## CrWPt$_6$ (space group P$\bar{6}$m2, hexagonal)
DFT-PBEsol results
remark: doubtful: two programs disagree under PBEsol
magnetization M: 0.34 μB/atom

## Mg$_4$PdHg$_2$ (space group R$\bar{3}$m, rhombohedral)
MACE-MPA-0 (machine-learned potential) results
lowest q = 0 optical phonon frequency ν$_{opt}$ (minus sign if imaginary): 38.44 cm-1

## Li2ZnBr2I2 (space group P1), +1% uniaxial strain along [010]
DFT-HSE06 results
atomic volume: 32.0 A^3/atom

## CsSbTe$_2$ (space group R3m, rhombohedral), sheared by +2.4% between the [0001] and [11$\bar{2}$0] axes
DFT (LDA) results
remark: doubtful
directionally averaged hole effective mass (harmonic mean): 1.364 mₑ

## B20 chromium monosilicide, +1.5% biaxial strain parallel to (110)
DFT-r2SCAN results
atomic volume: 12.1 A^3/atom
measured: unstrained CrSi (P213): volume = 12.33 Å³/atom (diffraction)

## TiV$_3$Mo$_8$ (space group P$\bar{4}$m2, tetragonal)
PET-OMat-S (machine-learned potential) results
C$_{44}$: 58.29 GPa
ν$_{VRH}$: 0.384
longitudinal acoustic velocity (polycrystalline average): 5.633 km s⁻¹
speed of sound (shear waves, polycrystal): 2.441 km s⁻¹
θ$_D$ from the mean sound velocity: 322.9 K

## K4Cd4As2BiSb (space group I4mm), -3.6% biaxial strain in the (110) plane, other dimensions held
DFT-r2SCAN results
strain energy: 18.18 meV per atom
average in-plane stress (σ$_{xx}$ + σ$_{yy}$)/2 (tensile > 0): -2.967 GPa

## YIrAgAl$_5$ (space group C2/m, monoclinic), +1% strain applied along the [010] axis
DFT-PBEsol results
atomic volume: 18.0 A^3/atom